First-principles data

Within HSE06 hybrid DFT, tetragonal Ca1 O4 S1 (space group No. 121) is found to have a volume of 13 Å³/atom. When Ca1 O4 S1 (Cmcm) is measured, the volume is 12.73 Å³/atom (diffraction).

Within HSE06 hybrid DFT, pyrochlore La₂Ce₂O₇ is found to have a calculated band gap of 4.0 eV.

Within r2SCAN+U, rhombohedral Co1 F6 Mg1 (space group No. 148) (element: Li) is found to have a mean binding energy of Li in the voids of 6.07 eV per atom, a mean voltage on filling with Li of 6.07 V, a swelling on filling with Li of 11.2 %, a Li atoms taken up per formula unit of 1 and an energy above rivals once filled with Li of 37 meV per atom.

Within r2SCAN meta-GGA, tetragonal Cu1 Mn2 N1 Te1 (space group No. 123) is found to have a density of 7.00 g/cm³, an energy above competing phases of 253 meV/atom, a cohesive energy of 3.70 eV/atom and a states at Fermi level of 0.05 per eV per atom.

hexagonal As3 Ta4 Te1 (space group No. 187) was studied in r2SCAN meta-GGA, where its formation energy equals -0.4 eV/atom.

Within r2SCAN meta-GGA, monoclinic B2 Ba1 Be2 O6 (space group No. 12) is found to have an energy above competing phases of 11 meV/atom.

Within a study of an altermagnet's splitting in HSE06 (with r2SCAN's k-mesh correction), orthorhombic H5 Ni1 Sr2 (space group No. 31) (remark: from a coarse k-mesh) is found to have a mean altermagnetic splitting in HSE06 of 0.050 eV.

Within HSE06 hybrid DFT, rhombohedral Bi1 Sb3 Te6 (space group No. 160) is found to have a calculated least direct gap of 0.59 eV. When Bi1 Sb3 Te6 (alloy, R-3m) is measured, the band gap is 0.17 eV (FTIR absorption edge).